compound, symmetry, system, functional, result, lab value
zinc-blende magnesium selenide, -, strained +1.2% in shear between [001] and [110], HSE06, calculated electronic band gap 3.61 eV, "unstrained MgSe (zincblende, F-43m): band gap = 4.0 eV"
Zr2AgAuZn2, P-6m2, at 5 GPa, r²SCAN, length of lattice vector a 4.504 angstrom; c-axis length 5.819 angstrom; density 10.04 g/cm^3; average nearest-neighbor distance 2.694 angstrom; minimum distance from Ag to its nearest neighbors 2.601 angstrom; distance from silver to the furthest atom in its first coordination sphere 2.987 angstrom, -
Y2PtAg, "Amm2, #38", -, r²SCAN, density 8.600 g/cm^3; average nearest-neighbor distance 2.939 angstrom; length of lattice vector a 4.602 angstrom; length of lattice vector b 3.785 angstrom; c-axis length 10.66 angstrom; average distance from the Ag site to its 9 nearest neighbors 2.999 angstrom, -
CaSnO3 (calcium stannate), "Pnma, #62", -, r²SCAN, atomic volume 12.4 Å3/atom, volume = 12.42 Å³/atom (diffraction)
δ′-dititanium nitride, -, (100) plane strained biaxially by -2%, r²SCAN, c-axis length 8.676 angstrom; density 4.965 g/cm^3; average nearest-neighbor distance 2.027 angstrom; minimum distance from N to its nearest neighbors 2.026 angstrom; distance from nitrogen to the furthest atom in its first coordination sphere 2.096 angstrom; εzz (z normal to the (100) plane) 1.300 %, "unstrained Ti2N (P42/mnm): density = 4.913 g/cm³ (X-ray density); unstrained Ti2N (δ', I41/amd): a = 4.144, c = 8.787 Å"
ZnGa2SiN4, "Pmm2, #25", -, LDA, calculated electronic band gap 1.23 eV, -
InGaN2, P3m1, -1% uniaxial strain along [0001], r²SCAN-L, atomic volume 13.5 Å3/atom, -
K3Ag3P2, R-3m, -, vdW-DF3-opt2, atomic volume 25.9 Å3/atom, -